L12 ScAl₃ in Pm3̄m was studied in rev-vdW-DF2, where its unit-cell parameter a equals 4.091 Å. Experimentally, ScAl3 (Pm-3m) has a = 4.103 Å (L12 ordered cubic, 300 K).
Within B3LYP, delta′-LiAl₃ is found to have a bulk elastic modulus of 58 GPa.
Within RPBE, SrSn₂Se₄ in Fdd2 (remark: it relaxed far from the starting structure) is found to have a calculated Eg of 1.46 eV.
Within OFR2, Ca₂N in R3̄m is found to have a unit-cell parameter a of 3.571 Å and a unit-cell parameter c of 19.045 Å. When it is measured, a = 3.62 Å.
Within DFT (PBE), LaB6 in Pm-3m is found to have a formation enthalpy of -0.56 eV atom⁻¹. Experimentally, it has a formation enthalpy of -400.4 kJ/mol (298 K, solution calorimetry in Pt).
Within DFT (PBEsol), C15 ZrZn2 in Fd-3m is found to have a P-wave velocity of 5.20 km/s, a shear wave velocity of 2.94 km/s and a Debye characteristic temperature of 386 K. In the lab, it shows a Debye temperature of 327 K (cubic Laves phase, MgCu2 type, polycrystal, calorimetric, at 0 K, zero field).
Within HSE06+D3, ZrSe₃ in P2₁/m is found to have an atomic volume of 22.4 Å^3/atom. When it is measured, the volume is 23.89 Å³/atom (diffraction).
Within B3LYP, PbO-type FeTe is found to have a local spin moment on Fe of 3.30 Bohr magnetons. When it is measured, the ordered moment is 2.3 μB (for Fe, approximate).
B2 ScAl in Pm3̄m was studied in vdW-DF3-opt2, where its atomic volume equals 18.9 Å^3/atom.
Within HSEsol, CeCoIn₅ in P4/mmm is found to have an atomic volume of 22.9 Å^3/atom. As measured, it has a volume of 22.80 Å³/atom (diffraction).
NiCr₂O₄ in Fd3̄m was studied in LAK, where its net magnetic moment μ equals 0.57 μ_B/atom. In experiments on NiCr2O4 (Fd-3m), the saturation moment per atom is 0.0471 μB (spinel, 4 K).
1T-VSe₂ was studied in optB88-vdW, where its polycrystalline shear modulus G equals 24.8 GPa, its tensile modulus (isotropic) equals 60.9 GPa, its Poisson's ratio (polycrystalline average) equals 0.230, its stiffness matrix element C11 equals 114 GPa, its stiffness matrix element C12 equals 17.0 GPa and its stiffness matrix element C13 equals 18.6 GPa.
C15 HfZn₂ in Fd3̄m was studied in PBE+D3, where its unit-cell parameter a equals 7.251 Å. In experiments on it, a = 7.32 Å (diffraction).
LiNiPO₄ in Pnma was studied in B3LYP, where its calculated Eg equals 5.22 eV. When it is measured, the optical gap is 5.1 eV (powder, main absorption edge in diffuse reflectance).
Within optB86b-vdW, TmNi₂B₂C in I4/mmm is found to have a formation enthalpy of -0.56 eV atom⁻¹.
filled skutterudite CeRu₄Sb₁₂ was studied in revPBE, where its atomic volume equals 24.6 Å^3/atom.
RuO₂ in Pa3̄ was studied in revPBE+D3, where its local spin moment on Ru equals 0.00 Bohr magnetons.
antifluorite Na₂Te was studied in optB86b-vdW, where its unit-cell parameter a equals 7.278 Å. As measured, Na2Te (Fm-3m) has a = 7.314 Å (antifluorite).
Within r²SCAN+rVV10, LaOs₂ in P6₃/mmc is found to have a formation enthalpy of -0.04 eV atom⁻¹.
Within vdW-DF-cx, CuFeSe2 in P-42m is found to have a local spin moment on Fe of 2.63 Bohr magnetons.
Within RPBE, CrP₄ in C2/c is found to have a P-wave velocity of 7.32 km/s, a shear wave velocity of 4.70 km/s and a Debye characteristic temperature of 598 K.
wurtzite MgTe in P63mc (on the r2SCAN+rVV10 structure) was studied in GLLB-SC, where its calculated minimum direct energy gap equals 4.59 eV. Measurements on it find a band gap of 3.49 eV (β, wurtzite, direct).
Within RPA, Heusler Pd₂HfAl (single point on the r2SCAN geometry) is found to have a formation enthalpy of -0.82 eV atom⁻¹.
InCl3 in C2/m was studied in SCAN, where its unit-cell parameter a equals 6.463 Å, its lattice parameter b equals 11.174 Å, its unit-cell parameter c equals 6.441 Å and its ∠(a, c) equals 109.04 deg. As measured, it has a = 6.415, b = 11.09, c = 6.292 Å (229.99 K, X-ray diffraction, on the paper's own axes).
BeAlSiO₄(OH) in P2₁/c was studied in RPBE, where its stiffness matrix element C33 equals 281 GPa, its stiffness matrix element C44 equals 95.3 GPa and its stiffness matrix element C66 equals 72.9 GPa.
Ni was studied in BEEF-vdW, where its local spin moment on Ni equals 0.71 Bohr magnetons. Experiment gives it an ordered moment of 0.62 μB (for Ni, neutron scattering).
Within BLYP, Ag₂MoI₄O₁₄ in C2/c is found to have a formation enthalpy of -0.54 eV atom⁻¹.
Within HSE06 hybrid DFT, Ba₂SmInTe₅ in Cmc2₁ (at the r2SCAN+rVV10 geometry) (remark: 4f levels left out) is found to have a calculated Eg of 1.35 eV.
Within optB88-vdW, SeO₂ in P4₂/mbc is found to have a formation enthalpy of -0.78 eV atom⁻¹. As measured, it has a formation enthalpy of -53.9 kcal/mol (298 K).
Within r²SCAN+D3, Tl-2212 (Tl₂Ba₂CaCu₂O₈) is found to have an atomic volume of 14.6 Å^3/atom. As measured, it has a volume of 14.52 Å³/atom (diffraction).
Within r2SCAN meta-GGA, NdPO4 in P21/c is found to have an atomic volume of 12.3 Å^3/atom. When it is measured, the volume is 12.14 Å³/atom (diffraction).
Within vdW-DF3-opt2, calcite CaCO₃ is found to have a unit-cell parameter a of 5.009 Å and a unit-cell parameter c of 16.815 Å. In the lab, it shows a = 4.99, c = 17 Å (calcite).